First-principles data

[r²SCAN] Co4NiSi10 (Immm), at 2 GPa: lattice constant a = 3.749 Å, lattice constant b = 5.298 Å, lattice constant c = 18.76 Å, density = 5.127 g/cm³, mean distance to the nearest neighbour = 2.283 Å, shortest distance from Si to its first shell of neighbours = 2.274 Å
[HSE06] cubic germanium(II) selenide: computed smallest direct gap = 0.225 eV [experiment: GeSe (orthorhombic layered, Pnma): smallest direct gap = 1.21 eV (300 K, photoreflectance)]
[rigid-ion Morse (force field)] cubic neodymium ferrite (NdFeO3) (Pm-3m, cubic), P = 20 GPa (remark: not the ground state): volume = 10.9 Å³ per atom [experiment: NdFeO3 (Pnma) at ambient pressure: volume = 11.82 Å³/atom (293 K, diffraction)]
[rev-vdW-DF2] orthorhombic boron nitride (BN) (Fmm2, orthorhombic): energy relative to the P63/mmc structure = -0.02 meV/atom